Simulation summary

PET-OMAD-S (machine-learned potential) run on α-Sn in Fd-3m, #227, -1.6% uniaxial strain along [001] finished: atomic volume = 34.6 Å³ per atom [experiment: unstrained Sn (Fd-3m): volume 34.19 Å³/atom (diffraction)]